Simulation summary

VReSb4 (Cm) was studied in PET-OMAD-S (machine-learned potential), where its GH equals 50.22 GPa, its E_VRH equals 130.3 GPa, its VRH Poisson's ratio equals 0.297, its longitudinal wave speed cL in a polycrystal equals 4.214 km/s, its S-wave velocity of the polycrystalline material equals 2.262 km/s and its ΘD (elastic) equals 275.1 K.

BaMgInSn2 (No. 119) was studied in SevenNet-0 (machine-learned potential), where its GH equals 7.81 GPa, its E_VRH equals 21.74 GPa, its C11 equals 46.34 GPa, its C12 equals 21.79 GPa, its C13 equals 29.22 GPa and its C33 equals 47.64 GPa.

ScPtCu (No. 63) was studied in PET-OMat-S (machine-learned potential), where its GH equals 47.62 GPa, its E_VRH equals 127.3 GPa, its VRH Poisson's ratio equals 0.337, its longitudinal wave speed cL in a polycrystal equals 4.381 km/s, its S-wave velocity of the polycrystalline material equals 2.174 km/s and its ΘD (elastic) equals 284.3 K.

YGa2Cu3O6 (No. 12) was studied in MACE-MPA-0 (machine-learned potential), where its GH equals 46.06 GPa, its E_VRH equals 123.3 GPa, its highest zone-center phonon frequency of the computed cell equals 649.4 1/cm, its alloy formation enthalpy from the R-3m parent compounds YCuO2 and GaCuO2 equals 51.85 meV/atom, its VRH Poisson's ratio equals 0.338 and its longitudinal wave speed cL in a polycrystal equals 5.817 km/s.

Ca3Mg2Cu2P4 (No. 164) was studied in MACE-MPA-0 (machine-learned potential), where its GH equals 45.07 GPa, its E_VRH equals 110.8 GPa, its C11 equals 143.2 GPa, its C12 equals 47.24 GPa, its C13 equals 36.36 GPa and its C33 equals 98.82 GPa.

Within PET-OMAD-S (machine-learned potential), AuAg (No. 166) is found to have a GH of 35.05 GPa, an E_VRH of 96.93 GPa, a VRH Poisson's ratio of 0.383, a longitudinal wave speed cL in a polycrystal of 3.495 km/s, a S-wave velocity of the polycrystalline material of 1.523 km/s and a ΘD (elastic) of 200.1 K.

Within SevenNet-l3i5 (machine-learned potential), ordered BaMg0.25Zn0.75Ge (No. 121) is found to have a GH of 14.25 GPa, an E_VRH of 36.17 GPa, a highest zone-center phonon frequency of the computed cell of 199.4 1/cm, an alloy formation enthalpy from the P4/nmm parent compounds BaMgGe and BaZnGe of 7.840 meV/atom, a VRH Poisson's ratio of 0.269 and a longitudinal wave speed cL in a polycrystal of 2.944 km/s.

YAlO3 (No. 11) was studied in PET-OMAD-S (machine-learned potential), where its GH equals 58.87 GPa, its E_VRH equals 154.7 GPa, its VRH Poisson's ratio equals 0.314, its longitudinal wave speed cL in a polycrystal equals 7.283 km/s, its S-wave velocity of the polycrystalline material equals 3.792 km/s and its ΘD (elastic) equals 533.3 K. When YAlO3 (Pnma) is measured, the longitudinal speed of sound is 8.13 km/s (at room temperature, from the elastic moduli and density). When YAlO3 (perovskite structure, Pnma) is measured, the transverse speed of sound is 4.57 km/s (polycrystal).

Within BEEF-vdW, Ru4Ni3PdP4 (No. 215) is found to have a GH of 83.37 GPa, an E_VRH of 220.5 GPa, a highest zone-center phonon frequency of the computed cell of 435.9 1/cm, an alloy formation enthalpy from the F-43m parent compounds RuPdP and RuNiP of 14.29 meV/atom, a VRH Poisson's ratio of 0.323 and a longitudinal wave speed cL in a polycrystal of 6.201 km/s.

IrSbAs (No. 14) was studied in DFT (PBEsol), where its GH equals 92.34 GPa, its E_VRH equals 230.6 GPa, its VRH Poisson's ratio equals 0.249, its longitudinal wave speed cL in a polycrystal equals 5.019 km/s and its S-wave velocity of the polycrystalline material equals 2.903 km/s.

RbBrCl2 (No. 166) was studied in PET-MAD-S 1.6 (machine-learned potential), where its GH equals 6.40 GPa, its E_VRH equals 16.57 GPa, its C11 equals 22.67 GPa, its C12 equals 10.89 GPa, its C13 equals 4.88 GPa and its C33 equals 34.01 GPa.

Within PET-OMAD-S (machine-learned potential), HfPd2Cu (No. 123) is found to have a GH of 51.98 GPa, an E_VRH of 140.8 GPa, a C11 of 215.8 GPa, a C12 of 129.7 GPa, a C13 of 132.4 GPa and a C33 of 227.4 GPa.